At the r²SCANh level, PbBiO2Cl (space group Cmcm) shows a calculated band gap of 3.2 eV. When it is measured, the optical gap is 2.45 eV (at an unstated temperature, by diffuse reflectance, on a powder). According to r²SCAN0, corundum-type Ti2O3 (space group R-3c) has a calculated band gap of 2.8 eV. In experiments on it, the band gap is 0.1 eV (α, approximate value).